- SnIn3Cu8 (space group No. 8), neutral In monovacancy (next to 12 Cu and 4 In), 36-atom supercell, referenced to the pure elements: LDA (remark: doubtful: it includes the strain energy of another functional's geometry) ΔEf 0.76 eV
- Cu3RuY4, (110) thin film, thickness ≈ 7 Å, Mn substituted for the outermost Cu: r²SCAN average DOS within approximately ±0.2 eV of the Fermi level 0.812 states/eV per atom, spin polarization near EF -8.58 %, maximum atom-resolved spin moment 4.318 μ_B
- VMg3O4 (space group No. 65): HSE06 theoretical largest gap near EF 3.182 eV, theoretical electronic gap between occupied and empty levels 3.182 eV, maximum atom-resolved spin moment 2.355 μ_B
- CrAuTe2(10-10) (space group No. 166), film thickness 4.6 Å: PBEsol total magnetic moment per atom 0.77 μB per atom
- Rb2ZrBr3Cl3 (space group Fmm2): MS1 heat of formation -1.95 eV per atom
- AgK2Sb (space group No. 63), Se incorporated on the Sb sublattice, x_Se = 12.5%: r²SCAN+D3(BJ) (remark: doubtful) total spin magnetic moment of the cell 0.161 μ_B, maximum atom-resolved spin moment 0.007 μ_B
- CdMg5S6(010) (space group No. 12), film thickness 5.5 Å: PBEsol ionization potential (IP) 4.39 eV
- InCu5Au6(001) (space group No. 10), film thickness 19.9 Å: vdW-DF3-opt2 average DOS within approximately ±0.2 eV of the Fermi level 0.316 states/eV per atom
- CoRuHfSc(110) (space group No. 216), film thickness 4.4 Å: HISS+SOC (remark: doubtful: it includes the strain energy of another functional's geometry) surface formation energy 2.36 J/m²
- Al5Se8, (001) film, about 10 Å thick, with Te for the outermost Se: TM work function Φ 5.38 eV
- InAu2Lu2(100) (space group No. 127), film thickness 11.6 Å: rMS-RPBEl work function Φ 3.48 eV
- ZrAuGaSn (space group Pmmm), neutral Au vacancy, 32-atom cell, from the pure elements: PET-OMAD-S (machine-learned potential) ΔEf 1.03 eV
- In2AlTe3 (space group C2/m): SevenNet-l3i5+D3(BJ) (machine-learned potential) VRH shear modulus G 10.66 GPa, Young's modulus (Voigt–Reuss–Hill average) 27.51 GPa, maximum zone-centre vibrational frequency of the computational cell 322.5 cm⁻¹, ν_VRH 0.290
- Ga4P2AsSb (space group No. 115), neutral As-on-Ga antisite (next to 2 P and 2 Sb), 32-atom supercell, referenced to the pure elements: HSE06 (remark: doubtful: it includes the strain energy of another functional's geometry) ΔEf 2.24 eV
- Y6Zn5Al (space group Cmmm), neutral Zn vacancy (site 3 of 3), 36-atom cell: HSE06 average DOS within approximately ±0.4 eV of the Fermi level 0.644 states/eV per atom
- Hf5Si4 (space group P-31m), neutral Hf vacancy (8-fold site), 54-atom cell: r²SCAN average DOS within approximately ±0.4 eV of the Fermi level 0.433 states/eV per atom
- RhSbS3, free-standing 2D crystal: LDA electron affinity 4.86 eV
- AuCsClF2 (space group No. 12): PBEsol bulk modulus K 10 GPa
- Ru2Cr(100) (space group No. 12), film thickness 9.3 Å: r²SCAN theoretical band gap Eg 0.00 eV
- LiCl (space group No. 136): HSE06 V/N 21.5 Å³ per atom; vs lab value: LiCl (Fm-3m): volume = 17.00 Å³/atom (diffraction)
- Co2HfSc(110) (space group No. 123), film thickness 4.4 Å: r²SCAN average DOS within approximately ±0.2 eV of the Fermi level 0.831 states/eV per atom, spin polarization near EF -40.23 %, maximum atom-resolved spin moment 1.114 μ_B
- Ru4Co2Ge2Si (space group No. 38): HSE06 (remark: doubtful: the cell isn't fully relaxed) heat of formation -0.33 eV per atom
- ZnSr2Ba(110) (space group No. 99), film thickness 5.7 Å: PBEsol surface formation energy 0.42 J/m²
- AuRbS2(100) (space group No. 63), film thickness 8.5 Å: HSE06 ionization potential (IP) 4.96 eV